Simulation summary

Within evGW@r²SCAN, Sr2NiPdS4 in C2/m, No. 12 is found to have a calculated smallest direct gap of 1.114 eV.
Measurements on unstrained SiC (cubic, F-43m) find a smallest direct gap of 6.0 eV (300 K). 36H-SiC in P3m1 (+1% biaxial strain in the (0001) plane) was studied in HISS, where its calculated smallest direct gap equals 4.527 eV.
GaAlBSb3 in Cm, No. 8 was studied in evGW@r²SCAN, where its calculated smallest direct gap equals 1.166 eV.
Within DD-r²SCANH, CaB2F8 in P-3m1 is found to have a calculated smallest direct gap of 14.63 eV.
Na2MgSiS4 in I-42m was studied in DFT-HSE06, where its calculated smallest direct gap equals 4.606 eV and its hole mass (harmonic mean over directions) equals 0.979 m_e.
Within evGW0@r²SCAN, HfSeHBr in R3m, No. 160 is found to have a calculated smallest direct gap of 3.543 eV.
Within DFT-r2SCAN, Ga8P4As3Sb in P3m1, No. 156 (remark: doubtful: the gap is so narrow that the bands may be crossed or inverted) is found to have a calculated smallest direct gap of 0.073 eV.
C6H8Te4 in P1, No. 1 (pressure: 4 GPa) was studied in GW (G0W0@HSE06), where its calculated smallest direct gap equals 1.527 eV.
Na2InBiI6 in R3, No. 146 was studied in GLLB-SC, where its calculated smallest direct gap equals 2.774 eV.
Within HSE12s, Zn3WN4 in I-42m, No. 121 is found to have a calculated smallest direct gap of 3.671 eV.
When unstrained Cu2ZnGeSe4 (I-4) is measured, the band gap is 1.38 eV (powder, diffuse reflectance). Cu2ZnGeSe4 in Pmn2_1, No. 31 ((100) in-plane biaxial strain of +1.6%, no out-of-plane cell relaxation) was studied in r²SCANh, where its calculated smallest direct gap equals 0.719 eV.
Sn4GeSi3 in Amm2, No. 38 was studied in DFT-HSE06, where its calculated smallest direct gap equals 0.548 eV.
CaSnO3 in I4/mcm was studied in DFT-r2SCAN, where its calculated smallest direct gap equals 3.066 eV.
MgZn5SeTe5 in P3m1, No. 156 was studied in SCAN0, where its calculated smallest direct gap equals 3.132 eV.
Within DFT-r2SCAN, Cs2CeBr6 in P-3m1, No. 164 (with the lattice vectors of Cs2CeCl6) is found to have a calculated smallest direct gap of 1.385 eV.
GaTaO4 in P1, No. 1 was studied in v2-sregTM, where its calculated smallest direct gap equals 3.118 eV.
Within DFT-r2SCAN, Cs3Ag2I in P4/mmm, No. 123 (under uniaxial strain of +3% in the [100] direction, other dimensions fixed) is found to have a calculated smallest direct gap of 1.192 eV.
Within TASK, PTlF6 in R-3 is found to have a calculated smallest direct gap of 8.765 eV.
Within PBE0, In4GaPAs4 in Imm2, No. 44 is found to have a calculated smallest direct gap of 1.108 eV.
NaRhS2 in R-3m, No. 166 was studied in DFT-HSE06, where its calculated smallest direct gap equals 2.175 eV.
TiMo3S4Se4 in P3m1, No. 156 was studied in HISS, where its calculated smallest direct gap equals 1.664 eV.
C6H6N2OSe2 in P2_1, No. 4 was studied in MN12-SX, where its calculated smallest direct gap equals 2.074 eV.
Within revM06, CaAg2Se2 in P-3m1, No. 164 is found to have a calculated smallest direct gap of 3.098 eV.
Ca4Zr3O10 in I4/mmm, No. 139 was studied in DFT (LDA), where its calculated smallest direct gap equals 3.350 eV.
Cd2Be4Se3Te3 in P3m1, No. 156 (+1.6% (0001) biaxial strain) was studied in CAM-B3LYP, where its calculated smallest direct gap equals 4.058 eV.
Within B1WC, AuAgS4 in P2/c, No. 13 (+3% (001) biaxial strain) is found to have a calculated smallest direct gap of 1.830 eV.
C31H16Br2N9 in P-1, No. 2 was studied in B1WC, where its calculated smallest direct gap equals 0.307 eV.
C24H18N6 in P-1, No. 2 (pressure: 1 GPa) was studied in HSE06+D3(BJ), where its calculated smallest direct gap equals 0.556 eV.
Mg2Ta2O7 in Fd-3m, No. 227 was studied in DFT-PBEsol, where its calculated smallest direct gap equals 2.889 eV.
Within HISS, Ca2Sn4Se3S3 in P2/m, No. 10 is found to have a calculated smallest direct gap of 0.924 eV and a hole mass (harmonic mean over directions) of 0.198 m_e.
In the lab, unstrained MgGeO3 (Pbca) shows an optical gap of 5.68 eV (polycrystal, 295 K, diffuse reflectance). MgGeO3 in P2_1/m, No. 11 (-1.5% [010] uniaxial strain) was studied in SCAN0, where its calculated smallest direct gap equals 6.542 eV.
MgSn5O6 in P4mm, No. 99 was studied in DFT (LDA), where its calculated smallest direct gap equals 1.423 eV.